At the rigid-ion Morse (force field) level, SnO2 (tin dioxide) (P42/nmc, no. 137) shows a mean atomic volume of 11.8 Å³ per atom. As measured, SnO2 (P42/mnm) has a volume of 11.97 Å³/atom (diffraction).
According to PET-MAD-S 1.6 (machine-learned potential), Ga2NAs (P3m1) (+2.4% biaxial strain in the (0001) plane) has a mean atomic volume of 17.3 Å³ per atom.
According to PET-MAD-S 1.6 (machine-learned potential), ordered Ga0.5Al0.5As (P3m1, no. 156) has a mean atomic volume of 22.9 Å³ per atom.
At the B3LYP level, ordered GaP0.5As0.5 (P-4m2, no. 115) (keeping the In2PAs lattice) shows a computed band-gap energy of 0.00 eV. In the lab, unstrained GaP0.5As0.5 (alloy, F-43m) shows a band gap of 2.0 eV (300 K).
At the DFT-PBE level, ordered TlIn0.5Ga0.5Se2 (I-42m, no. 121) shows a computed band-gap energy of 0.69 eV.
At the DFT-PBEsol level, RuNbN2 (P-6, no. 174) (at a pressure of 4.5 GPa) shows a mean atomic volume of 10.6 Å³ per atom.
According to GW (G0W0@PBE), zinc-blende ZnSe (F-43m) has a computed direct band gap of 2.373 eV. When ZnSe (F-43m) is measured, the band gap is 2.67 eV (zincblende).
According to DFT-r2SCAN, Li2AsCl (P-6m2, no. 187) has a mean atomic volume of 18.9 Å³ per atom.
At the DFT-PBEsol level, LaNbO4 (lanthanum niobate) (P-4m2, no. 115) shows a mean atomic volume of 12.3 Å³ per atom. In the lab, LaNbO4 (C2/c) shows a volume of 13.95 Å³/atom (diffraction).
At the DFT-PBE level, Ca3Zn6As3BiP2 (P31m) (+1.6% uniaxial strain along [11-20], other dimensions held) shows an energy difference ΔE with respect to the unstrained lattice of 1.789 meV atom⁻¹ and a longitudinal stress in uniaxial tension (+) or compression (−) of 1.780 GPa.
At the DFT-PBE level, Zr2HfCN2 (I4mm, no. 107) shows a bulk resistivity × MFP, c direction of 19.03 10⁻¹⁶ Ω m².
At the DFT-PBEsol level, ordered Ga0.75Al0.25As0.25Sb0.75 (R3m, no. 160) (+1.5% equibiaxial strain in (0001)) (remark: doubtful: the gap is so narrow that the bands may be crossed or inverted) shows a computed direct band gap of 0.101 eV.
According to PET-OMAD-S (machine-learned potential), ordered Hf0.25Zr0.25Ti0.5Si (Pm, no. 6) (uniaxial [001] strain of +3%, laterally clamped) has an energy difference ΔE with respect to the unstrained lattice of 9.227 meV atom⁻¹ and a longitudinal stress in uniaxial tension (+) or compression (−) of 5.996 GPa.
At the DFT-PBE level, pre-perovskite PbTiO3 (I4/m) (+1% biaxial strain in the (001) plane) shows a computed band-gap energy of 2.27 eV.
According to DFT-r2SCAN, Rh2LaAs2 (P4/nmm, no. 129) (-1.5% equibiaxial strain in (001)) has a mean atomic volume of 18.4 Å³ per atom.
According to DFT-PBE, NiHI (P63/mmc, no. 194) (under uniaxial strain of +0.75% in the [0001] direction) has a mean atomic volume of 18.2 Å³ per atom.
According to DFT-r2SCAN, ordered WGe0.25Si1.75 (Amm2, no. 38) (at a pressure of 8 GPa) has a density of states N(E) averaged over approximately EF ± 0.4 eV of 0.097 states/eV per atom.
At the DFT-r2SCAN level, HfGe2SiO8 (Pmmm) (at 7.5 GPa) shows an orientationally averaged effective hole mass (harmonic average) of 1.707 mₑ.
According to DFT (LDA), NbAlN2 (R-3m, no. 166) has a mass density of 6.646 g/cc, a ⟨dNN⟩ of 2.055 angstrom, an a of 2.873 angstrom, a c-axis lattice parameter of 15.50 angstrom and an average of the 6 shortest interatomic distances from the Al site of 2.003 angstrom.
According to PET-MAD-S 1.6 (machine-learned potential), AgScBr4 (R-3m) (remark: doubtful: it includes the strain energy of another functional's geometry) has a heat of formation of -1.19 eV per atom.
At the DFT (LDA) level, Mn4WVZr2 (R-3m, no. 166) shows a density of states N(E) averaged over approximately EF ± 0.2 eV of 0.629 states/eV per atom.
According to EAM (force field), CoAu2Cu3 (P2/m) (+0.5% biaxial strain in the (001) plane) has an energy difference ΔE with respect to the unstrained lattice of 0.453 meV atom⁻¹ and a ⟨σ∥⟩ (tension positive) of 1.050 GPa.
According to DFT-PBE, MgCaGe2Si2 (R3m, no. 160) (under uniaxial strain of -4.5% in the [1-100] direction) has a mean atomic volume of 21.6 Å³ per atom.
At the DFT-HSE06 level, polar orthorhombic hafnium oxide (Pca21, no. 29) (-0.75% equibiaxial strain in (001)) shows a computed direct band gap of 6.222 eV. Experiment gives unstrained HfO2 (phase not stated) a smallest direct gap of 5.9 eV.
At the DFT-PBE level, WO3 (Pm-3m) (-1% uniaxial strain along [110]) (remark: doubtful) shows an orientationally averaged effective hole mass (harmonic average) of 1.732 mₑ.
At the PET-OMAD-S (machine-learned potential) level, WC-type molybdenum phosphide shows a lowest optical phonon frequency at Γ (imaginary shown as negative) of 394.6 cm^-1.
According to rSCAN, SiSe2 (silicon diselenide) (P63/mmc, no. 194) (remark: doubtful) has a density of states N(E) averaged over approximately EF ± 0.4 eV of 0.745 states/eV per atom.
According to MACE-MPA-0+D3(BJ) (machine-learned potential), hexagonal zinc telluride (P63mc, no. 186) has a lowest optical phonon frequency at Γ (imaginary shown as negative) of 36.69 cm^-1.
At the GFN1-xTB (tight binding) level, AlB3N4 (P3m1, no. 156) (+2% equibiaxial strain in (11-20)) shows an average electron effective mass of 1.56 mₑ.
According to optB88-vdW, WMo2NbSe8 (Pmm2, no. 25) (+1.5% equibiaxial strain in (010)) has a density of states N(E) averaged over approximately EF ± 0.4 eV of 0.334 states/eV per atom.
At the DFT-PBEsol level, rock-salt silver fluoride (Fm-3m, no. 225) (remark: doubtful) shows a density of states N(E) averaged over approximately EF ± 0.2 eV of 0.239 states/eV per atom.
At the DFT (LDA) level, Mn3GaN (manganese gallium nitride) (Pm-3m, no. 221) shows a density of states N(E) averaged over approximately EF ± 0.2 eV of 0.708 states/eV per atom, an electron spin polarization in an energy window around EF of -11.78 % and a largest on-site spin moment of 0.868 μ_B. When it is measured, the ordered moment is 2.34 μB (cubic, for Mn, 4.2 K).